DFT results

* Ge2SSe (Pmn21), -1.5% axial strain along [100] at fixed cross-section: HSE06@PBE computed band gap 1.1 eV; vs experimental value: unstrained Ge2SSe (alloy, Pnma): band gap = 1.28 eV (optical absorption)
* PbSn (Fm-3m), lattice fixed to that of SnSb: DFT-PBE (remark: doubtful) mean magnitude of the group velocity on the Fermi surface 15.08 10⁵ m/s